Computed values

When alpha-rhombohedral B is calculated with AFQMC on the volume (with the RPA's size correction and r2SCAN's curve), the bulk modulus from auxiliary-field quantum Monte Carlo is 213 GPa and the AFQMC atomic volume is 7.22 Å^3/atom. Experimentally, B (R-3m) has a volume of 7.32 Å³/atom (diffraction). Experimentally, B (alpha-B, rhombohedral, R-3m) has a bulk modulus of 224 GPa (single crystal, single-crystal XRD under pressure).